Simulation summary

* V₃LiO₈ in P2₁/m: r²SCAN+D4 volume 11.1 Å³/atom; vs measured: volume = 11.48 Å³/atom (diffraction)
* L12 PtFe₃ in Pm3̄m: r²SCAN+D4 net moment 2.33 μB/atom; vs measured: saturation moment per atom = 2.24 μB (Cu3Au type, 0 K, ordered state)